- PbHg2F6 in I4/mmm: r2SCAN+rVV10 total magnetic moment per atom 0.00 μB per atom
- NdSn2Sb2 in P4/nmm: r2SCAN+rVV10 mean atomic volume 28.6 A^3/atom
- LuCoC2 in Amm2: DFT (r2SCAN) shear modulus 108 GPa, Young's modulus 272 GPa
- Rb3Co2O5 in P1: r2SCAN+U calculated density 3.42 g/cm3, E_compound − E_competing phases 51 meV atom⁻¹
- MgMnNi2 in Fm-3m: DFT (r2SCAN) calculated density 6.36 g/cm3, E_compound − E_competing phases 17 meV atom⁻¹, E_coh 3.77 eV/atom, density of states at the Fermi level 0.20 per eV per atom
- Tl2BaHgF6 in R-3: r2SCANh ΔH_f -2.46 eV/atom
- Li2CoMnO4 in P2/c: r2SCAN+U calculated density 4.54 g/cm3, E_compound − E_competing phases 17 meV atom⁻¹
- NaMgGaH6 in P-31c: DFT (r2SCAN) ΔH_f -0.08 eV/atom
- Nb3Ir in Pm-3n: DFT-PBE calculated density 11.36 g/cm3, E_compound − E_competing phases -165 meV atom⁻¹, E_coh 7.51 eV/atom, density of states at the Fermi level 0.66 per eV per atom [lab value: density = 11.52 g/cm³]
- Fe3VO6 in Pna21: r2SCAN+U E_compound − E_competing phases 30 meV atom⁻¹
- Cs3Ag3Bi2 in R-3m: an optimally tuned hybrid (PBE-based, with a spin-orbit correction) calculated energy difference ΔE_g between the smallest direct and fundamental band gaps using the optimally tuned (OT) hybrid 0.34 eV
- cesium nonachlorodibismuthate in R-3m: r2SCAN+rVV10 total magnetic moment per atom 0.00 μB per atom
- Y2UO5 in R-3m: DFT (r2SCAN) maximum local magnetic moment 1.67 μ_B, volume magnetization μ_0M 0.21 T, energy change from FM to the most stable non-FM ordering 3 meV per magnetic atom
- CrB-type vanadium monoboride: DFT (r2SCAN) ΔH_f -0.92 eV/atom [lab value: formation enthalpy = -138.49 kJ/mol (298 K)]
- Tb2PdSi3 in Fmmm: DFT-PBE (remark: 4f moments left out) total magnetic moment per atom 0.00 μB per atom
- RbLa2TaO6 in P-31m: hybrid DFT (HSE06) calculated smallest valence-to-conduction band separation at the same k-point 4.88 eV, calculated density 4.75 g/cm3
- Be4OF6 in R3: DD-r2SCANH calculated band gap E_g 14.72 eV
- calcite-type vanadium borate: r2SCAN+U shear modulus 96 GPa, Young's modulus 250 GPa
- NiTa2S5 in Cmcm: r2SCAN+rVV10 mean atomic volume 19.7 A^3/atom
- lithium tetrafluoroaurate in I4/mcm: r2SCAN+rVV10 ΔH_f -1.84 eV/atom
- TlAcF6 in P21/m: DFT-PBEsol mean atomic volume 13.9 A^3/atom
- SeO2 in Ama2: r2SCAN+rVV10 calculated density 4.42 g/cm3, E_compound − E_competing phases 7 meV atom⁻¹, E_coh 3.55 eV/atom [lab value: SeO2 (selenolite, tetragonal, P42/mbc): density = 4.161 g/cm³ (299 K, X-ray diffraction)]
- antifluorite sodium selenide: DFT (r2SCAN) mean atomic volume 26.0 A^3/atom [lab value: volume = 26.31 Å³/atom (diffraction)]
- barium calcium tungstate in I4/m: DFT (r2SCAN) calculated density 6.66 g/cm3, E_compound − E_competing phases -69 meV atom⁻¹, E_coh 6.19 eV/atom